Formula & Space group & Case & Method & Remark & Result & experiment \\
\hline
MnLa2CaO6 & R-3 & - & optPBE-vdW & - & maximum local spin moment 2.715 Bohr magnetons & - \\
GaCoKF6 & P312 & - & BEEF-vdW & - & maximum local spin moment 2.701 Bohr magnetons & - \\
MnSb4Se7 & C2/m & up-up-down magnetic order & DFT-PBEsol & - & maximum local spin moment 4.077 Bohr magnetons & - \\
CrCsTeO6 & P312 & pressure: 5 GPa & mTASK & - & maximum local spin moment 1.457 Bohr magnetons & - \\
CuVTe2 & P21/m & uudd state & DFT-PBEsol & - & maximum local spin moment 1.658 Bohr magnetons; energy relative to the ferromagnetically initialized solution 20.23 meV per V atom; density of states N(E) averaged over approximately EF ± 0.4 eV 0.551 states/eV per atom & - \\
lanthanum vanadite & Imma & - & DFT-HSE06 & - & maximum local spin moment 1.589 Bohr magnetons & LaVO3 (Pnma): ordered moment = 1.3 μB (for V, roughly, by neutron scattering) \\
monoclinic iron(III) niobate & P2/c & under biaxial strain of +1% in the (001) plane & DFT-r2SCAN & - & maximum local spin moment 4.127 Bohr magnetons; strain energy 1.906 meV per atom; mean in-plane stress (negative in compression) 3.099 GPa & - \\
UPO & P4/nmm & - & DFT-HSE06 & - & maximum local spin moment 2.133 Bohr magnetons & - \\
CoRuMo & P63/mmc & fixed TaRuCo cell & DFT-PBEsol & - & maximum local spin moment 0.000 Bohr magnetons & - \\
CdCl2-type CoCl2 & R-3m & - & SCAN+rVV10 & - & maximum local spin moment 2.634 Bohr magnetons & ordered moment = 3.1 μB (rhombohedral, for Co, neutron diffraction) \\
MoV2SrO8 & C2/m & -2.25% (010) biaxial strain, out-of-plane dimension fixed & DFT-r2SCAN & - & maximum local spin moment 1.358 Bohr magnetons; strain energy 9.305 meV per atom; mean in-plane stress (negative in compression) -4.237 GPa & - \\
Ru2Ir9Co & P4/mmm & +0.5% biaxial strain in the (100) plane & optPBE-vdW & doubtful & maximum local spin moment 0.572 Bohr magnetons & - \\
Li2MnCl4 & I-42m & +1.6% biaxial strain in the (001) plane & DFT-HSE06 & - & maximum local spin moment 4.291 Bohr magnetons & - \\
La3Mn2O7 & I4/mmm & - & DFT-r2SCAN & doubtful: differences from other cells or methods may come from unequal k-meshes, smearings or other settings & maximum local spin moment 3.770 Bohr magnetons & - \\
CrTlF6 & R-3 & - & PBEsol+U & - & maximum local spin moment 2.940 Bohr magnetons & - \\
RuCaBa2Se6 & I4/m & - & DFT-HSE06 & - & maximum local spin moment 0.000 Bohr magnetons & - \\
gamma-MnS & P63mc & spins parallel & DFT-r2SCAN & - & maximum local spin moment 4.310 Bohr magnetons & MnS (wurtzite, P63mc): ordered moment = 5 μB (for Mn) \\
NiSbO2 & C2221 & alternating spin-up and spin-down (100) planes & DFT-HSE06 & - & maximum local spin moment 0.984 Bohr magnetons & - \\
AgGdOSe & P4/nmm & under biaxial strain of +4.5% in the (001) plane & PBEsol+SOC & - & maximum local spin moment 6.726 Bohr magnetons; max. abs. orbital moment on a single atom 0.029 Bohr magnetons & - \\
CrVO4-type PVO4 & Cmcm & udud magnetic order & PBEsol+U & - & maximum local spin moment 1.897 Bohr magnetons; energy relative to the ferromagnetically initialized solution -14.97 meV per V atom & PVO4 (Cmcm): ordered moment = 0.8 μB (for V, 2 K, neutron powder diffraction) \\
Co3P2O8 & P-1 & - & PBEsol+SOC & - & maximum local spin moment 2.623 Bohr magnetons; max. abs. orbital moment on a single atom 0.212 Bohr magnetons & Co3P2O8 (P21/c): ordered moment = 3.77 μB (single crystal, for Co, 4.2 K, single-crystal neutron diffraction) \\
NbZr2CrN4 & I-4m2 & alternating spin-up and spin-down (101) planes & DFT-HSE06 & - & maximum local spin moment 3.154 Bohr magnetons & - \\
GdKTe2 & R-3m & +1.5% strain applied along the [1-100] axis & TM & - & maximum local spin moment 6.758 Bohr magnetons & - \\
cesium nickel bromide & P63/mmc & - & WC & - & maximum local spin moment 1.376 Bohr magnetons & - \\